Calculations on Co3PtNi2 (P3m1) with HSEsol yield an average volume per atom of 12.0 Å³/atom.
With HSE, we obtain for Ti5Te (Cmmm) a calculated Eg of 0.00 eV.
With HSE, we obtain for LaSr4 (R-3m) an elastic stiffness constant C33 of 35.62 GPa, an elastic stiffness constant C44 of 7.67 GPa, a ν_VRH of 0.236, a polycrystalline P-wave velocity of 2.910 km/s, a transverse sound velocity vt of the polycrystalline aggregate of 1.711 km/s and a θD from the mean sound velocity of 152.1 K.
Calculations on ordered Mg0.25Hg0.25Zn0.5Te (I-42m) with GGA-PBEsol (remark: doubtful) yield a low-frequency dielectric constant of 12.6.
Calculations on copper indium disulfide (R3m) with r²SCAN (remark: without LO-TO splitting) yield a top zone-centre optical mode of 342 cm⁻¹. Measurements on CuInS2 (I-42d) find a highest zone-centre phonon of 328 cm⁻¹ (infrared spectroscopy).
Calculations on CaMg5Se6 (C2/m) (+1% biaxial strain in the (100) plane) with r²SCAN (remark: without LO-TO splitting) yield a top zone-centre optical mode of 314 cm⁻¹.
Calculations on strontium carbonate (R3m) (+2% strain applied along the [1-100] axis) with MACE-MPA-0 (machine-learned potential) yield a lowest optical-branch frequency at the BZ center (negative for an imaginary mode) of 49.50 cm⁻¹.
Calculations on Ti2AgCu (P4mm) with EAM (force field) (remark: doubtful: it relaxed to a cell whose proportions differ from the given one's by over 8%; without LO-TO splitting) yield a top zone-centre optical mode of 264 cm⁻¹.